Calculated properties

## TiGaInScO6 in R3
r²SCAN results
average volume per atom: 11.2 A^3/atom

## NiAgS2 in P6_3/mmc, under biaxial strain of +2.25% in the (0001) plane
rMS-RPBEl results
average volume per atom: 18.3 A^3/atom

## MoW5Nb in Fmm2, under biaxial strain of +1.5% in the (001) plane
PET-MAD-S 1.6 (machine-learned potential) results
average volume per atom: 16.5 A^3/atom

## HfGa2-type Al2Ti, under biaxial strain of -1.5% in the (001) plane
r²SCAN results
average volume per atom: 15.4 A^3/atom
experiment: unstrained Al2Ti (Cmmm): volume 16.09 Å³/atom (diffraction)

## BiAsTe3 in C2/m
PET-OMAD-S+D3(BJ) (machine-learned potential) results
average volume per atom: 28.8 A^3/atom

## cubic potassium hexabromotellurate(IV)
HSE06 results
average volume per atom: 35.7 A^3/atom
experiment: volume 34.47 Å³/atom (diffraction)

## Mg2HgS2Te in P3m1, +1% [0001] uniaxial strain
vdW-DF3-opt1 results
average volume per atom: 26.7 A^3/atom

## Au7Ni in I4/mmm
PBEsol results
average volume per atom: 16.3 A^3/atom

## Ga2Te2ClBr in P1, atomic ordering with P1 symmetry
r2SCAN+D3(BJ) results
average volume per atom: 32.1 A^3/atom

## WMoV9 in Cm
PBEsol results
average volume per atom: 13.4 A^3/atom

## H8Co3P2O12 in P2_1/c
HSE06 results
average volume per atom: 8.8 A^3/atom

## TlK2CsCl4 in P2/m, under biaxial strain of +0.5% in the (010) plane
PET-OMat-S (machine-learned potential) results
average volume per atom: 36.1 A^3/atom

## KAgBa2Sb2 in P-6m2
PBEsol results
average volume per atom: 34.3 A^3/atom

## Mo4TiGe3 in I4/mmm
r²SCAN results
average volume per atom: 15.2 A^3/atom

## CuSc3O in Cmcm, under an applied pressure of 1.5 GPa
PBEsol results
average volume per atom: 15.4 A^3/atom

## ZnCd2Mg2Te5 in R3m
MACE-MPA-0 (machine-learned potential) results
average volume per atom: 27.2 A^3/atom

## Cr3S4 in R-3, at 2 GPa
mBEEF results
average volume per atom: 15.8 A^3/atom
experiment: Cr3S4 (C2/m) at ambient pressure: volume 15.71 Å³/atom (diffraction)

## Sn3HfTeS7 in Pm
r2SCAN+D3(BJ) results
average volume per atom: 24.4 A^3/atom

## Sn2NiCoIn2 in R3m, under biaxial strain of +1.6% in the (11-20) plane
r²SCAN results
average volume per atom: 19.8 A^3/atom

## K2TeI2Br2 in Pmmn
PBEsol results
average volume per atom: 39.0 A^3/atom

## TiTlLiF6 in P312
HSE06 results
average volume per atom: 16.3 A^3/atom

## Sn3In2Cu3 in R-3m
r2SCAN+rVV10 results
average volume per atom: 20.4 A^3/atom

## Al4IrRh3 in P4/mmm
AM05 results
average volume per atom: 13.1 A^3/atom

## Hg5ZnSe5Te in P3
r²SCAN results
average volume per atom: 29.3 A^3/atom

## Rh2CaO6 in P-31m
r²SCAN results
average volume per atom: 12.7 A^3/atom

## InGaPAs in Pmm2, under an applied pressure of 0.5 GPa
r²SCAN results
average volume per atom: 24.0 A^3/atom

## CClN in I4mm
r2SCAN+D3(BJ) results
average volume per atom: 23.4 A^3/atom
experiment: CClN (Pmmn): volume 21.63 Å³/atom (diffraction)

## BiAuO2 in P6_3/mmc
r²SCAN results
average volume per atom: 18.5 A^3/atom

## C32H26N2O4 in P-1
rVV10 results
average volume per atom: 8.6 A^3/atom
experiment: volume 8.84 Å³/atom (150 K, diffraction)

## Ni3V2 in I4/mmm
MACE-MPA-0 (machine-learned potential) results
average volume per atom: 11.8 A^3/atom

## beta-In2Se3 in R-3m
r2SCAN+D3(BJ) results
average volume per atom: 25.5 A^3/atom
experiment: volume 27.85 Å³/atom (diffraction)

## Co4HfSc3 in Pmmm, under biaxial strain of +0.75% in the (001) plane
MACE-MPA-0 (machine-learned potential) results
average volume per atom: 15.5 A^3/atom